Simulation summary

## zinc-blende MgTe
PBEsol results
cell volume per atom: 33.3 A^3/atom
experiment: MgTe (P63mc): volume = 33.00 Å³/atom (diffraction)

## LaBiTe [P4/nmm]
PET-OMat-S (machine-learned potential) results
cell volume per atom: 33.1 A^3/atom

## BaSc2HfO6 [P4/mmm]
r2SCAN results
calculated density: 6.467 g cm⁻³
mean distance to the closest neighbouring atom: 2.138 angstrom
lattice parameter a: 3.975 angstrom
lattice constant c: 8.153 angstrom
average nearest-neighbor distance at the 4-coordinate Ba site: 2.811 angstrom

## Co3Ni [P63/mmc, No. 194], -2.4% uniaxial strain along [1-100], other dimensions held
PBEsol results
magnetic moment: 1.35 μB per atom